| Compound | Space group | Case | Method | Remark | Formation energy [eV per atom] | experiment |
|---|---|---|---|---|---|---|
| tantalum chromium nitride Ta3Cr3N4 | No. 99 | - | vdW-DF | doubtful: it includes the strain energy of another functional's geometry | -0.79 | - |
| ordered In0.5Al0.5HfO3 | No. 123 | - | WC | doubtful: it includes the strain energy of another functional's geometry | -2.23 | - |
| NiAs-type cobalt(II) sulfide | - | - | rSCAN | doubtful: it includes the strain energy of another functional's geometry | -0.31 | formation enthalpy = -19.8 kcal/mol, or -0.429 eV/atom (β, 298 K) |
| neodymium nickel oxide NdNiO3 | No. 221 | - | SCAN | not the ground state; doubtful: it includes the strain energy of another functional's geometry | -2.33 | - |
| Al3As2Sb | No. 119 | - | r2SCAN+D3(BJ) | doubtful: it includes the strain energy of another functional's geometry | -0.45 | - |
| copper iron selenide Cu5FeSe6 | No. 156 | - | PET-OMat-S (machine-learned potential) | - | -0.10 | - |
| ordered In0.5Ga0.5Sb | No. 156 | - | PBE+D3(BJ) | - | -0.06 | - |
| tin lead silicide SnPbSi6 | No. 160 | - | PET-OMAD-S (machine-learned potential) | - | 0.21 | - |
| Ti3VO8 | Cmmm | started as Cmmm (form 1) | r2SCAN | doubtful: it includes the strain energy of another functional's geometry | -3.16 | - |
| orthorhombic perovskite magnesium titanate | - | - | PBE | - | -2.90 | MgTiO3 (R-3): formation enthalpy = -1576.2 kJ/mol |
| NaLiH2 | P4/mmm | - | PET-OMAD-S+D3(BJ) (machine-learned potential) | - | -0.32 | - |
| platinum nickel silicide Pt3NiSi4 | No. 36 | - | PBEsol | - | -0.70 | - |
| HfZr2N3 | C2/m | C2/m order with 44% unlike pairs | PBEsol | - | -1.98 | - |
| Au2CoSn | P-6m2 | - | PBE | not the ground state | 0.27 | - |
| ordered SnZr0.5Ti0.5O3 | No. 160 | - | r2SCAN | - | -2.54 | - |
| ordered AlSe0.5S0.5 | No. 160 | - | PBE+D3(BJ) | - | -0.78 | - |
| cubic pyrochlore cadmium pyroniobate | - | - | TPSS | doubtful: it includes the strain energy of another functional's geometry | -1.98 | - |
| aluminum tin telluride AlSnTe2 | No. 123 | - | PBEsol | - | -0.19 | - |
| C3Si5 | R3m | - | PBEsol | doubtful: it includes the strain energy of another functional's geometry | 0.14 | - |
| Sn2ZnS2Se | No. 156 | - | PET-OMAD-S (machine-learned potential) | - | -0.40 | - |
| PdNiGeSi | No. 31 | - | PBE | - | -0.41 | - |
| chalcopyrite CuGaSe2 | I-42d | - | r2SCAN | doubtful: it includes the strain energy of another functional's geometry | -0.57 | formation enthalpy = -316.6 kJ/mol |
| WZ indium phosphide | - | - | optB88-vdW | - | -0.22 | InP (F-43m): formation enthalpy = -75 kJ/mol (298 K, thermochemical tables) |
| Zr-Co-Ga compound ZrCoGa4 | No. 63 | - | PBE | - | -0.38 | - |
| lithium titanium iridium boride Li3Ti2Ir3B | No. 160 | - | LDA | doubtful: it includes the strain energy of another functional's geometry | -0.36 | - |
| ordered Sc0.6In0.2Al0.2N | No. 160 | - | revTPSS | doubtful: it includes the strain energy of another functional's geometry | -1.35 | - |
| tin gallium germanide SnGaGe2 | No. 25 | - | PBEsol | - | 0.12 | - |
| lanthanum yttrium oxide (LaYO3) | No. 156 | - | PBE | - | -3.61 | - |
| Hf2P3I3 | No. 6 | - | RPBE | doubtful: it includes the strain energy of another functional's geometry | -0.35 | - |
| Fe2CoZn | P4/mmm | - | PET-OMat-S (machine-learned potential) | - | 0.00 | - |
| Si5C3Ge2 | R3m | - | PBEsol | - | 0.10 | - |
| zirconium diselenide (ZrSe2) | No. 225 | - | LDA | - | -1.08 | - |